We ran PBE+D3 on the (0001) β-silicon nitride surface (film 7.3 angstroms in thickness) (remark: doubtful: it includes the strain energy of another functional's geometry) and found that its surface energy is 2.9 J/m2. As measured, Si3N4 (phase not stated) has a mean surface energy of 1.8 J/m² (clean powder surface). When rhombohedral In₂Ga₂AlP₅ in R3m is calculated with PBEsol, the formation energy is -0.3 eV/atom. We ran PET-MAD-S 1.6+D3(BJ) (machine-learned potential) on BiSbSeTe2 in R3m and found that its single-crystal elastic constant C44 is 20.74 GPa and its isotropic Poisson ratio (VRH) is 0.250. We ran LDA on a (10-10) film of NiTe (about 14 Å thick, with S for the outermost Te) and found that its theoretical electronic band gap is 0.0 eV. We ran rev-vdW-DF2 on a 2D form of tetragonal FeCoTe₂ in P4̄m2 (N = 3 layers) (remark: doubtful) and found that its work function Φ is 4.2 eV. When rhombohedral Li₂MgMn₃O₈ in R3̄m is calculated with PBEsol, the largest atomic spin magnetic moment is 2.780 μ_B. As measured, Li2MgMn3O8 (cation-ordered cubic spinel, P4332) has an ordered moment of 3 μB (powder, for Mn, 1.8 K, SQUID magnetisation isotherm up to 7 T). We ran LDA on Sc6VTe2 in P-62m and found that its D(E) averaged from about 0.4 eV below to about 0.4 eV above EF is 0.829 states/eV per atom. When the (100) orthorhombic In₂Ga₂AlAs₅ surface in Imm2 (film 8.2 angstroms in thickness) is calculated with PBE (remark: doubtful: it includes the strain energy of another functional's geometry), the surface energy is 0.5 J/m2. When a neutral vacancy on the carbon sublattice (next to 5 Nb and 1 Ta) in tetragonal TaNb₂C₃ in I4/mmm (30 atoms/cell) is calculated with PBEsol, the D(E) averaged from about 0.4 eV below to about 0.4 eV above EF is 0.375 states/eV per atom. When BaSrZrRuO6 in Pmmm is calculated with MACE-MPA-0 (machine-learned potential), the bulk modulus B0 is 158 GPa. When a 2D form of monoclinic Hf₂TiS₆ in C2/m (1 monolayer) is calculated with LDA, the effective mass of electrons is 0.47 mₑ. We ran PBEsol on the (010) surface of Pb5S3Se2 in Immm (12.2 Å film) (remark: doubtful: it includes the strain energy of another functional's geometry) and found that its surface energy is 0.2 J/m2.